DFT results

Task: estimate the vdW-DF2 result for C14 TaMn<sub>2</sub> (remark: in its own antiferromagnetic order).
Answer: net magnetization 0.0 μ_B/atom

Task: estimate the optB88-vdW result for monoclinic manganese boride (MnB<sub>4</sub>) in P2<sub>1</sub>/c.
Answer: net magnetization 0.0 μ_B/atom

Task: estimate the PBE0 result for alpha′-NaV<sub>2</sub>O<sub>5</sub> (remark: in its own antiferromagnetic order).
Answer: net magnetization 0.0 μ_B/atom

Task: estimate the PBE+D3 result for hexagonal Pd<sub>2</sub>Ge.
Answer: net magnetization 0.0 μ_B/atom

Q: What does PBE0 give for Heusler Ni2HfAl in Fm-3m?
A: The net magnetization is 0.0 μ_B/atom.

Task: estimate the revPBE+D3 result for full-Heusler Co<sub>2</sub>FeGe.
Answer: net magnetization 1.4 μ_B/atom
As measured, Co2FeGe (Fm-3m) has a saturation moment per atom of 1.48 μB (Heusler).

Q: What does HSE06+D3 give for jacobsite (MnFe<sub>2</sub>O<sub>4</sub>) (remark: D3 may have made this false)?
A: The net magnetization is 0.7 μ_B/atom.
Measurements on MnFe2O4 (Fd-3m) find a saturation moment per atom of 0.641 μB (spinel, polycrystal, 4.2 K, quenched from 1150 C).

Q: What does rev-vdW-DF2 give for tetragonal iridium oxide (IrO<sub>2</sub>) in P4<sub>2</sub>/mnm?
A: The net magnetization is 0.0 μ_B/atom.

Q: What does GGA-PBE give for tetragonal USi<sub>2</sub> (remark: in its own antiferromagnetic order)?
A: The net magnetization is 0.0 μ_B/atom.

Q: What does r2SCANh give for β-FeSO<sub>4</sub> (remark: in its own antiferromagnetic order)?
A: The net magnetization is 0.0 μ_B/atom.

Q: What does B3LYP give for beta-FeSe in P4/nmm (remark: in its own antiferromagnetic order)?
A: The net magnetization is 0.0 μ_B/atom.

Q: What does r2SCAN+D3 give for Ba3NiTa2O9 in P-3m1 (remark: in its own antiferromagnetic order)?
A: The net magnetization is 0.0 μ_B/atom.

Q: What does GGA-PBEsol give for rock-salt EuTe in Fm-3m?
A: The net magnetization is 3.5 μ_B/atom.

Task: estimate the LAK result for CsCl-type HfRu.
Answer: net magnetization 0.0 μ_B/atom

Q: What does r2SCAN+D3 give for orthorhombic tungsten telluride (WTe<sub>2</sub>) in Pmn2<sub>1</sub>?
A: The net magnetization is 0.0 μ_B/atom.

Q: What does r2SCAN0 give for hexagonal europium indium arsenide (EuIn<sub>2</sub>As<sub>2</sub>) in P6<sub>3</sub>/mmc (remark: in its own antiferromagnetic order)?
A: The net magnetization is 0.0 μ_B/atom.
As measured, it has a saturation moment per atom of 1.38 μB (single crystal, in a saturating field, 2 K, magnetization isotherm).

Task: estimate the vdW-DF2 result for B2 HoRh (remark: 4f moments left out).
Answer: net magnetization 0.0 μ_B/atom

Q: What does GGA-PBE give for CaC2-type KO<sub>2</sub>?
A: The net magnetization is 0.3 μ_B/atom.

Q: What does r2SCAN+D4 give for cubic Ni-V-Ga compound Ni<sub>2</sub>VGa in Fm-3m?
A: The net magnetization is 0.0 μ_B/atom.

Task: estimate the DFT-LDA result for L21 Rh<sub>2</sub>MnGe (remark: in its own antiferromagnetic order).
Answer: net magnetization 0.0 μ_B/atom
Experiment gives Rh2MnGe (Fm-3m) a saturation moment per atom of 1.16 μB (L2_1 Heusler).

Q: What does revPBE give for cubic Ce-Rh compound CeRh<sub>3</sub> in Pm-3m?
A: The net magnetization is 0.0 μ_B/atom.

Q: What does MS2 give for alpha-Dy (remark: 4f moments left out)?
A: The net magnetization is 0.0 μ_B/atom.
Experimentally, Dy (P63/mmc) has a saturation moment per atom of 10.2 μB (extrapolated to 0 K).

Q: What does rev-vdW-DF2 give for Ir3Ge7-type Mo<sub>3</sub>Sb<sub>7</sub>?
A: The net magnetization is 0.0 μ_B/atom.

Task: estimate the B3LYP result for D03 Fe<sub>3</sub>Ga.
Answer: net magnetization 2.1 μ_B/atom